DFT results

CuSe in Cmcm by PBE → V/N 20.1 Å³ per atom; vs measured: CuSe (P63/mmc): volume = 19.31 Å³/atom (diffraction)
CaH2 in P42/mnm by PET-OMat-S (machine-learned potential) → V/N 15.8 Å³ per atom; vs measured: CaH2 (Pnma): volume = 12.23 Å³/atom (293 K, diffraction)